When Sn substituting for In (site 5 of 5) in In5Ga2P4As3 in Cm (1 in 10) is calculated with hybrid DFT (HSE06), the calculated max. energy gap near E$_{F}$ is 0.802 eV and the calculated HOMO-LUMO energy gap ΔE$_{HL}$ is 0.000 eV.

We ran hybrid DFT (HSE06) on Ga5Al3Sb8 in Cm and found that its calculated max. energy gap near E$_{F}$ is 1.030 eV and its calculated HOMO-LUMO energy gap ΔE$_{HL}$ is 1.030 eV.

When $\mathrm{Ti_{Nb}}$ in Cs$_{5}$Nb$_{2}$S$_{4}$Cl$_{9}$ in Immm (1/4 substitution) is calculated with HISS, the calculated max. energy gap near E$_{F}$ is 2.166 eV, the calculated HOMO-LUMO energy gap ΔE$_{HL}$ is 2.166 eV, the net spin magnetic moment per cell is 1 μB and the maximum spin magnetic moment on a single atom is 0.607 μB.

We ran DFT-PBEsol on $\mathrm{Nb_{Cu}}$ in chalcopyrite CuBS$_{2}$ (1/10 substitution) and found that its calculated max. energy gap near E$_{F}$ is 0.938 eV and its calculated HOMO-LUMO energy gap ΔE$_{HL}$ is 0.161 eV. Measurements on CuBS2 (I-42d) find an optical gap of 3.61 eV (at an unstated temperature, by diffuse reflectance, on a powder).

When neutral $\mathrm{O_{i}}$ in CdZn$_{5}$O$_{6}$ in C2/m (24-atom simulation cell) is calculated with DFT (r2SCAN), the calculated max. energy gap near E$_{F}$ is 1.072 eV and the calculated HOMO-LUMO energy gap ΔE$_{HL}$ is 1.072 eV.

We ran hybrid DFT (HSE06) on $\mathrm{S_{Se}}$ (next to 1 Ag) in CaLaAgSe$_{3}$ in P2$_{1}$/m (1/12 substitution) and found that its calculated max. energy gap near E$_{F}$ is 1.589 eV and its calculated HOMO-LUMO energy gap ΔE$_{HL}$ is 1.589 eV.

When neutral $\mathrm{v_{O}}$ (site 1 of 8) in Mg$_{5}$Zn$_{3}$O$_{8}$ in P3m1 (48-atom simulation cell) is calculated with M06-SX, the calculated max. energy gap near E$_{F}$ is 2.697 eV and the calculated HOMO-LUMO energy gap ΔE$_{HL}$ is 2.697 eV.

We ran HSEsol+SOC on neutral $\mathrm{Te_{Pb}}$ (site 3 of 4) in Pb$_{8}$Se$_{5}$Te$_{3}$ in R-3m (48-atom simulation cell) (remark: doubtful: the k-points may have missed a band edge, or a crossing of bands) and found that its calculated max. energy gap near E$_{F}$ is 0.314 eV and its calculated HOMO-LUMO energy gap ΔE$_{HL}$ is 0.314 eV.